| Compound | Space group | Case | experiment | Theory | Remark | Result |
|---|---|---|---|---|---|---|
| K$_2$TaNbO$_6$ | P4/mmm | Ti$_{\mathrm{Ta}}$, 1 of 4 replaced | undoped KTa0.5Nb0.5O3 (alloy): band gap = 3.6 eV | LDA | - | calculated largest spacing between adjacent energy levels near the Fermi level 1.496 eV; calculated E$_{LUMO}$ − E$_{HOMO}$ 0.000 eV |
| PtNiCuAl3 | P4mm | (110) surface, 8.4 Å film | - | LDA | - | work function Φ 4.91 eV |
| RbKSn$_2$O$_3$ | R$\bar{3}$m | - | - | GGA-PBEsol | - | E$_f$ -1.49 eV/atom |
| ordered Si$_{0.5}$Sn$_{0.5}$ | R$\bar{3}$m | (10$\bar{1}$1)-oriented surface, H-terminated 14.3 Å slab | - | GGA-PBEsol | - | γ (relative to bulk and molecular H$_2$) 0.203 J/m² |
| InAl$_5$Sb$_6$ | P2 | Hg$_{\mathrm{Al}}$ (site 3 of 3), 1 of 10 replaced | - | MACE-MPA-0 (machine-learned potential) | - | energy of substitution 0.63 eV |
| Ga$_6$P$_5$As | P3m1 | V$_{\mathrm{P}}$ (q = 0) (site 2 of 5), cell size N$_{atoms}$ = 36 | - | GGA-PBEsol | - | mean radial displacement of the defect's first coordination shell (positive outward) -0.276 angstrom; maximum host-atom displacement Δr$_{max}$ 0.639 angstrom |
| Sb2SSeTe | Pm, monoclinic | 2D sheet, 1 layer | - | PBE+D3(BJ) | - | calculated E$_g$ 0.73 eV |
| Ga3As2Sb | I-4m2 | (100) surface, 4.1 Å film | - | GGA-PBEsol | - | ionization potential (IP) 4.83 eV |
| Ba$_4$Cl$_3$F$_5$ | Pm | - | - | GGA-PBEsol | - | E$_f$ -3.37 eV/atom |
| Al2InGaO6 | R3 | - | - | GGA-PBE | doubtful: it includes the strain energy of another functional's geometry | alloy formation enthalpy from the R3c parent compounds AlGaO$_3$ and AlInO$_3$ 15.36 meV atom⁻¹ |
| Cd2AsCl | P3m1 | (11-20) surface, 6.7 Å film | - | HSE | - | calculated lowest direct bandgap 1.723 eV |
| Au$_2$O$_3$ | Fdd2 | (010)-oriented surface, film 9.6 angstroms in thickness | - | r²SCAN | - | surface energy 1.42 J/m² |
| ordered MoSe$_{1.75}$S$_{0.25}$ | R3m | two-dimensional crystal, 1L nanosheet | - | LAK | doubtful | electron affinity 3.85 eV |
| GeSi$_4$C | P3m1 | - | - | GFN1-xTB (tight binding) | - | electronic density of states near the Fermi level (within about 0.4 eV) 0.096 states/eV per atom |
| Sb2Se3 | Pnma | sheet, 2 layers | Sb2Se3 (Pnma): electron affinity = 4.15 eV | HSEsol | - | electron affinity 4.21 eV |
| Li2ZrMoO6 | R3 | - | - | GGA-PBE | - | E$_f$ -2.48 eV/atom |
| ZrNb$_2$ | Fd$\bar{3}$m | - | - | GGA-PBEsol | - | electronic density of states near the Fermi level (within about 0.4 eV) 1.541 states/eV per atom |
| MnAl$_2$O$_4$ | I4$_1$/amd | Pb$_{\mathrm{Al}}$, 1 of 8 replaced | - | GGA-PBE | doubtful | total spin magnetic moment of the cell 0.109 μB; largest on-site spin moment 3.889 μB |
| In$_3$GaAlSb$_5$ | R3m | (11$\bar{2}$0)-oriented surface, film 6.8 angstroms in thickness | - | r²SCAN | - | surface energy 0.50 J/m² |
| CdHg5Se5S | Pm | - | - | r²SCAN | doubtful: it includes the strain energy of another functional's geometry | E$_f$ -0.33 eV/atom |
| WMoSi4 | C2/m | (100) surface, 7.8 Å film | - | LDA | - | electronic density of states near the Fermi level (within about 0.2 eV) 0.502 states/eV per atom |
| Na$_5$InS$_4$ | P2$_1$/m | - | - | r²SCAN+D3(BJ) | doubtful: it includes the strain energy of another functional's geometry | E$_f$ -1.30 eV/atom |
| MoN | P63/mmc | (10-10) surface, 9.9 Å film | MoN (phase not stated): work function = 5.33 eV (capacitor top electrode material) | GGA-PBE | - | work function Φ 4.76 eV |
| Ge$_2$SiP$_3$ | Cm | two-dimensional crystal, 2L | - | RPBE+D3 | - | ionization potential (IP) 4.94 eV |
| ordered W$_{0.5}$Mo$_{0.5}$ | Cmmm | (100)-oriented surface, film 11.0 angstroms in thickness | - | GGA-PBE | doubtful: it includes the strain energy of another functional's geometry | surface energy 3.62 J/m² |
| delta′-NbN | P63/mmc | - | volume = 10.55 Å³/atom (diffraction) | GGA-PBEsol | - | V/N 10.4 Å³/atom |
| TiHfCN | R3m | (11-20) surface, 6.3 Å film | - | GGA-PBE | - | work function Φ 3.39 eV |
| SiC | I4/mmm | Si$_{\mathrm{C}}$ (q = 0), +2% biaxial (001) strain, 32-atom supercell, Si-rich conditions | - | SevenNet-l3i5 (machine-learned potential) | - | energy of formation 3.67 eV |
| TiNbSi$_4$ | F222 | - | - | PET-OMat-S (machine-learned potential) | - | lowest q = 0 optical phonon frequency ν$_{opt}$ (minus sign if imaginary) 192.2 cm-1 |
| Y$_2$Sc$_3$N$_5$ | I4/mmm | - | - | GGA-PBEsol | - | V/N 12.5 Å³/atom |
| Sr2TiSnO6 | I4/m | - | - | GGA-PBE | - | unit cell dimension a 5.655 angstrom; c lattice constant 8.117 angstrom |
| ScNb$_2$VB$_4$ | Amm2 | (010)-oriented surface, film 5.0 angstroms in thickness | - | r²SCAN | - | surface energy 3.33 J/m² |